First-principles data

Task: estimate the r2SCAN+rVV10 result for Mo2S3 (P21/m).
Answer: spin moment of Mo 0.10 μB

Task: estimate the BLYP result for delafossite copper indium oxide.
Answer: volume 15 Å³/atom
In experiments on it, the volume is 13.60 Å³/atom (diffraction).

Q: What does revPBE+D3 give for C14 YOs2 (P63/mmc)?
A: The lattice constant a is 5.268 Å and the lattice constant c is 8.757 Å.
Experiment gives it a = 5.303, c = 8.786 Å (MgZn2 type).

Task: estimate the r2SCAN0 result for B2 RhGd.
Answer: Debye temperature 268 K
Experimentally, it has a Debye temperature of 198 K (CsCl type, polycrystal, calorimetric, heat pulse calorimetry).